Calculated properties

- CoNi2Cl5Br [Cm]: rev-vdW-DF2 enthalpy of formation -0.70 eV/atom
- Al5Ga3P7Sb [No. 8]: SevenNet-0 (machine-learned potential) enthalpy of formation -0.49 eV/atom
- TiHf2NbC4 [No. 12]: GGA-PBE (remark: doubtful: it includes the strain energy of another functional's geometry) enthalpy of formation -0.90 eV/atom
- CdZn4S5 [No. 160]: LDA enthalpy of formation -0.87 eV/atom
- WTeMoO9 [P3m1]: GGA-PBEsol enthalpy of formation -1.67 eV/atom
- Pb2SnSe3 [No. 164]: revTPSS (remark: doubtful: it includes the strain energy of another functional's geometry) enthalpy of formation -0.55 eV/atom
- WSiC2 [No. 186]: GGA-PBE enthalpy of formation 0.31 eV/atom
- LiZnPTe2Se2 [No. 5]: r²SCAN (remark: doubtful: it includes the strain energy of another functional's geometry) enthalpy of formation -0.46 eV/atom
- Ti3SeS2 [No. 8]: r²SCAN (remark: doubtful: it includes the strain energy of another functional's geometry) enthalpy of formation -1.52 eV/atom
- SeS3 [No. 36]: rev-vdW-DF2 enthalpy of formation 0.13 eV/atom
- LiZn [No. 65]: PET-MAD-S 1.6 (machine-learned potential) enthalpy of formation -0.21 eV/atom
- GeSiS2O2 [C2]: GGA-PBE enthalpy of formation -1.22 eV/atom
- Ga5As4Sb [No. 160]: GGA-PBE enthalpy of formation -0.29 eV/atom
- KLaTi2O6 [No. 121]: LDA (remark: doubtful: it includes the strain energy of another functional's geometry) enthalpy of formation -3.36 eV/atom
- Hf2ZrSe4Te2 [No. 12]: PET-MAD-S 1.6 (machine-learned potential) (remark: doubtful: it includes the strain energy of another functional's geometry) enthalpy of formation -1.35 eV/atom
- HfZrAl6 [No. 107]: GGA-PBEsol enthalpy of formation -0.46 eV/atom
- Hf3Si3N8 [No. 146]: GGA-PBE (remark: doubtful: it includes the strain energy of another functional's geometry) enthalpy of formation -1.04 eV/atom
- Ge2Bi2Te5 [No. 8]: PET-OMAD-S (machine-learned potential) enthalpy of formation -0.11 eV/atom; vs expt.: Ge2Bi2Te5 (P-3m1): formation enthalpy = -210 kJ/mol, or -0.2418 eV/atom (powder, 298 K, EMF of concentration cells)
- HfTiO4 [C2/m]: MACE-MPA-0 (machine-learned potential) enthalpy of formation -3.46 eV/atom; vs expt.: HfTiO4 (orthorhombic alpha-PbO2 type, disordered, Pbcn): formation enthalpy = -2034 kJ/mol (powder, 298 K, oxide-melt solution calorimetry with tabulated oxide enthalpies)
- Ag5HgSn2 [No. 6]: PET-OMat-S (machine-learned potential) enthalpy of formation 0.02 eV/atom
- GaNbO4 [No. 12]: GGA-PBEsol enthalpy of formation -2.45 eV/atom
- MgCuPI [Pmm2]: PET-MAD-S 1.6 (machine-learned potential) enthalpy of formation -0.37 eV/atom
- CrCoS2Br2, 2D form: GGA-PBE enthalpy of formation -0.61 eV/atom
- MoP [P-6m2]: GGA-PBEsol enthalpy of formation -0.76 eV/atom
- WRe2S6, sheet: RPBE enthalpy of formation -0.35 eV/atom
- gamma′-TiNi3: GGA-PBE enthalpy of formation -0.47 eV/atom; vs expt.: TiNi3 (P63/mmc): formation enthalpy = -169 kJ/mol (by direct synthesis calorimetry)
- 1T-TiSe2 [No. 164]: SevenNet-0 (machine-learned potential) (remark: doubtful: it includes the strain energy of another functional's geometry) enthalpy of formation -1.11 eV/atom
- HfZrTi2S8 [No. 1]: r²SCAN (remark: doubtful: it includes the strain energy of another functional's geometry) enthalpy of formation -1.51 eV/atom
- M'-YTaO4 [P2/c]: SevenNet-0+D3(BJ) (machine-learned potential) enthalpy of formation -3.35 eV/atom; vs expt.: formation enthalpy = -2067 kJ/mol (M' monoclinic, powder, 298 K, oxide melt solution calorimetry with literature oxide enthalpies)
- PdAl2 [No. 225]: GGA-PBE enthalpy of formation -0.61 eV/atom
- C40 TaSi2 [No. 181]: SevenNet-0 (machine-learned potential) enthalpy of formation -0.48 eV/atom; vs expt.: formation enthalpy = -119.3 kJ/mol (298 K)
- InGaS2Te [No. 44]: GGA-PBEsol enthalpy of formation -0.51 eV/atom